Computed values

Crystal; Symmetry; Functional; Result; lab value
ZnHfO3; R3c, rhombohedral; HSE06; formation enthalpy -2.73 eV/atom; -
CsNdTe2; P6_3/mmc, hexagonal; vdW-DF-cx; volume 40.6 A^3/atom; CsNdTe2 (R-3m): volume = 40.78 Å³/atom (diffraction)